Computed values

We ran HISS on S6 Si2 Ti1 (space group P3̄1m) and found that its volume is 16.8 Å³ per atom.
We ran hybrid DFT (HSE06) on B4 Ni2 Ta1 (space group Immm) and found that its volume is 8.5 Å³ per atom.
We ran hybrid DFT (HSE06) on Na2 Pt1 (space group Fm3̄m) and found that its volume is 26.2 Å³ per atom.
We ran MACE-MPA-0+D3(BJ) (machine-learned potential) on CdZn5SSe5 (space group Pm) and found that its volume is 23.1 Å³ per atom.
We ran hybrid DFT (HSE06) on Cu1 Eu1 Ir1 Zn1 (space group R3m) and found that its volume is 20.8 Å³ per atom.
When Au1 P3 Si2 Sr1 (space group P2₁/m) is calculated with DFT (PBEsol), the volume is 21.4 Å³ per atom.
We ran DFT (r2SCAN) on ordered Sn₀.₅Ge₀.₅O₂ (space group Cmmm) and found that its volume is 10.7 Å³ per atom.
When Al2 As6 B1 Ga3 (space group P3m1) ((0001) plane strained biaxially by +0.8%) is calculated with DFT (r2SCAN), the volume is 21.6 Å³ per atom.
When Co1 Rh7 (space group Fm3̄m) is calculated with DFT (PBEsol) (remark: not the ground state), the volume is 13.2 Å³ per atom.
We ran hybrid DFT (HSE06) on B2 PdCu (space group Pm-3m) (at 8 GPa) and found that its volume is 12.9 Å³ per atom. Measurements on PdCu (Pm-3m) at ambient pressure find a volume of 13.34 Å³/atom (diffraction).
When Ga6 P1 Sb5 (space group Pmm2) is calculated with DFT (r2SCAN), the volume is 27.2 Å³ per atom.
When Pb3 S2 Se3 Zn2 (space group R3m) is calculated with hybrid DFT (HSE06), the volume is 25.6 Å³ per atom.
When Mg3Hf2 (space group R-3m) is calculated with SevenNet-l3i5 (machine-learned potential), the volume is 23.1 Å³ per atom.
When sphene (calcium titanium silicate) (space group C2/c) is calculated with r2SCAN+D3(BJ)-ATM, the volume is 11.4 Å³ per atom. Measurements on it find a volume of 11.43 Å³/atom (diffraction).
We ran DFT (LDA) on Al2 Ga1 N3 (space group Immm) (external pressure of 2 GPa) and found that its volume is 8.5 Å³ per atom.
When BeCuGaSe3 (space group Cm) is calculated with DFT (r2SCAN), the volume is 20.2 Å³ per atom.